Calculated properties

Cd$_2$SnSe$_3$S (space group Cm)
functional: TASK
calculated energy band gap: 2.36 eV

Mg$_4$IrPtSi$_2$ (space group P$\bar{6}$m2)
functional: rev-vdW-DF2
D(E) averaged from about 0.2 eV below to about 0.2 eV above E$_F$: 0.165 states/eV per atom

MgScIrGe (space group F-43m)
functional: MACE-MPA-0 (machine-learned potential)
E$_f$: -0.50 eV atom⁻¹

ScHf$_4$Ti (space group Amm2), biaxially strained by +2.4% in the (100) plane
functional: MS2
volume per atom: 21.8 A^3/atom

Pd$_4$Se (space group P$\bar{4}$2$_1$c), biaxially strained by -3% in the (001) plane
functional: HSE06
lowest zone-center optical phonon frequency (negative if imaginary): 66.20 1/cm

CdSc$_2$O (space group R3m)
functional: PBEsol
E$_f$: -1.62 eV atom⁻¹

Ba2RuAgC (space group P4/mmm)
functional: r²SCAN
volume per atom: 26.7 A^3/atom

CdMg4O5 (space group I-4m2)
functional: r²SCAN
unit cell dimension a: 3.286 Å
lattice parameter c: 23.45 Å
D$_{calc}$: 3.798 g cm⁻³
average nearest-neighbor distance ⟨d$_{NN}$⟩: 1.998 Å
shortest Mg–neighbor distance in the first coordination shell: 1.971 Å
maximum distance from Mg to its first-shell neighbors: 1.985 Å

NaTbO2 (space group I41/amd), -0.5% biaxial strain in the (001) plane
functional: r²SCAN
lowest zone-center optical phonon frequency (negative if imaginary): 73.22 1/cm

Y$_2$HfN$_3$ (space group I4/mmm)
functional: MACE-MPA-0 (machine-learned potential)
volume per atom: 13.6 A^3/atom

MAX-phase Ti$_2$AlN
functional: LDA
D(E) averaged from about 0.2 eV below to about 0.2 eV above E$_F$: 0.452 states/eV per atom

LuDyO4 (space group Cm)
functional: SevenNet-0 (machine-learned potential)
remark: doubtful: it relaxed to a cell whose proportions differ from the given one's by over 8%
incompressibility: 129 GPa

CdHgBe$_2$Te$_4$ (space group P3m1)
functional: PET-OMat-S (machine-learned potential)
incompressibility: 41 GPa

BeCu$_2$SnTe$_4$ (space group I$\bar{4}$2m)
functional: LAK
remark: doubtful: it includes the strain energy of another functional's geometry
E$_f$: -0.22 eV atom⁻¹

ordered Sn$_{0.25}$Si$_{0.75}$ (space group Pmmn), under biaxial strain of -2.25% in the (010) plane, other dimensions fixed
functional: OFR2
strain energy: 15.72 meV/atom
half-trace of the in-plane stress tensor (compression negative): -4.733 GPa

ordered In$_{0.5}$Al$_{0.5}$Se (space group C2/m), with the lattice vectors of InAlS$_2$
functional: r²SCAN
lowest zone-center optical phonon frequency (negative if imaginary): 39.85 1/cm

Zr$_3$Ir$_2$PdAl$_3$ (space group P$\bar{6}$2m)
functional: PBEsol
E$_f$: -0.89 eV atom⁻¹

HfTa2V3C6 (space group P4/mmm)
functional: r²SCAN+D3(BJ)-ATM
E$_f$: -0.64 eV atom⁻¹

BiAsO4 (space group Pbcn)
functional: PBEsol
volume per atom: 13.1 A^3/atom
experimental value: BiAsO4 (P21/c): volume = 13.35 Å³/atom (diffraction)

ordered Rb$_{0.5}$K$_{2.5}$P (space group P3m1), biaxially strained by +1.5% in the (0001) plane
functional: HSE06
remark: without LO-TO splitting
highest optical phonon frequency at Γ: 176 1/cm

ordered ZrSb$_{0.5}$P$_{0.5}$ (space group P6$_3$/mmc)
functional: PBEsol
basal-plane ρ$_e$-ph at room temperature: 26.78 uOhm cm
c-axis resistivity due to electron-phonon scattering at room temperature: 27.15 uOhm cm
electron-phonon coupling parameter: 0.140
electronic mean free path at room temperature: 16.14 nm

YCrF$_6$ (space group R$\bar{3}$), biaxially strained by -4.5% in the (0001) plane
functional: PBE0
remark: without LO-TO splitting
highest optical phonon frequency at Γ: 636 1/cm

TiAuGa (space group F$\bar{4}$3m)
functional: PBEsol
incompressibility: 134 GPa

SrCa$_5$Ga$_4$As$_8$ (space group C2)
functional: PET-MAD-S 1.6 (machine-learned potential)
incompressibility: 49 GPa